LiMgVO4 (Cmcm, no. 63) by B3LYP → theoretical minimum direct band gap 5.56 eV [measured: band gap 3.43 eV (powder, UV-Vis diffuse reflectance)]
CsMnBr3 (P6_3/mmc, no. 194) by rev-vdW-DF2 → Mn spin magnetic moment m_s 4.33 Bohr magnetons [measured: ordered moment 3.5 μB (CsNiCl3 type, for Mn, 4.5 K)]
beta-CdP2 (P4_32_12, no. 96) by revPBE+D3 → a-axis length 5.231 angstrom, lattice constant c 19.737 angstrom [measured: a = 5.277, c = 19.753 Å]
Mg2Pb (Fm-3m, no. 225) by PBEsol → a-axis length 6.836 angstrom [measured: a = 6.81 Å (cF12)]
chalcopyrite AgGaS2 by revPBE → a-axis length 5.844 angstrom, lattice constant c 10.689 angstrom [measured: a = 5.755, c = 10.28 Å (chalcopyrite, 298 K)]
zincblende GaAs by HSE06+D3 (remark: of the electrons alone, at long wavelengths) → optical refractive index 3.24, birefringence 0.000 [measured: refractive index 3.6 (at 1-2 THz)]
forsterite (Mg2SiO4) (Pnma) by PBE → bulk modulus B 118 GPa [measured: bulk modulus 127.3 GPa (300 K, isothermal, isotropic average)]
CuNb3O8 (P21/c) by PBE0 → theoretical minimum direct band gap 2.90 eV [measured: smallest direct gap 1.45 eV (powder, optical absorption edge)]
Rb2In2(Te4O10)(TeO3)2 (P-1), on the r2SCAN structure by LC-ωPBE → theoretical E_gap 9.48 eV
2H-SnS2 (P-3m1, no. 164) by r2SCAN+D3 → a-axis length 3.659 angstrom, lattice constant c 5.954 angstrom [measured: a = 3.638, c = 5.88 Å (CdI2 (brucite) type, one-layer hexagonal, single crystal, 300 K, single-crystal X-ray diffraction)]
TiCl4 (P21/c) by vdW-DF2 → formation energy from the elements -1.88 eV atom⁻¹
demicheleite-(Br) (BiSBr) (Pnma) by HSE06 → average volume per atom 30.6 Å³/atom [measured: volume 26.00 Å³/atom (diffraction)]